Computed values

| Formula | Space group | System | Method | Remark | Result | expt. |
|---|---|---|---|---|---|---|
| Co3NiAg4Cu8 | P3m1 | - | DFT-PBEsol | - | net magnetic moment μ 0.33 μB per atom | - |
| MnS₂ (manganese disulfide) | Fd3̄m | - | DFT-PBEsol | doubtful: the average over energy may be far from the value at the Fermi level itself, and can even change the other way | DOS spin polarization near EF -9.55 % | - |
| LaBi (lanthanum bismuthide) | - | slab model of the (001) surface, ~10 Å thick | DFT-HSE06 | - | theoretical band gap Eg 0.00 eV | - |
| Ti₂GeO₆ | C2 | - | rigid-ion Morse (force field) | - | G_VRH 18.74 GPa; Hill Young's modulus EH 50.45 GPa; highest phonon frequency at q = 0 for the cell used in the calculation 1006 cm^-1; mixing energy relative to GeO₂ and TiO₂ in the P3221 structure 1.013 meV/atom; νH 0.346; longitudinal wave velocity of the polycrystalline aggregate 5.492 km s⁻¹ | - |
| NbMnN | I41md | - | DFT-PBE | - | density of electronic states g(E) within roughly 0.2 eV on either side of the Fermi level 0.672 states/eV per atom; DOS spin polarization near EF 22.44 %; largest on-site spin moment 2.022 Bohr magnetons | - |
| PtNi₃Si₄ | R3 | - | DFT-r2SCAN | - | density of electronic states g(E) within roughly 0.4 eV on either side of the Fermi level 0.346 states/eV per atom | - |
| TiNiSi₂ | P4/mmm | Pd(Ni), doped with 12.5% palladium | DFT-PBE | - | density of electronic states g(E) within roughly 0.4 eV on either side of the Fermi level 0.493 states/eV per atom | - |
| (110)-oriented InAl₂N₃ surface | Cmc2₁ | 14.7 Å thick | DFT-PBE | - | electron affinity 3.75 eV | - |
| MgO (magnesium oxide) | Fm3̄m | (110)-oriented surface, 10.5 Å thick | SevenNet-l3i5 (machine-learned potential) | - | surface energy 2.08 J m⁻² | MgO (Fm-3m): mean surface energy = 1 J/m² (298 K, in vacuum or inert gas) |
| zinc-blende aluminum phosphide | - | neutral Alᵢ, 32-atom supercell, P-rich conditions | PET-OMat-S (machine-learned potential) | - | formation energy E_f 4.59 eV | - |
| PdPtTe2Se2 | P3m1 | neutral Te vacancy (next to 3 Pd), 24-atom cell | DFT-PBE | - | density of electronic states g(E) within roughly 0.4 eV on either side of the Fermi level 0.413 states/eV per atom | - |
| K6Si2O7 | P21/c | F substituting for O (site 3 of 4), 1 in 14 | DFT-PBEsol | - | substitutional energy 1.27 eV | - |
| half-Heusler LiInSn | - | Ge(In), 1 out of 8 | DFT-PBE | - | substitutional energy 0.71 eV | - |
| (112̄0)-oriented ordered Sn₀.₅Ge₀.₅Se₀.₅Te₀.₅ surface | R3m | 8.4 Å thick | HSE06@PBE | - | ionization energy 4.78 eV | - |
| (110)-oriented FeMn surface | Pm3̄m | 5.9 Å thick | DFT-PBEsol | doubtful: two programs disagree under PBEsol | largest on-site spin moment 1.987 Bohr magnetons | - |
| YRh₅ | P6/mmm | - | DFT-PBE | - | V/N 17.2 Å3/atom | volume = 16.38 Å³/atom (diffraction) |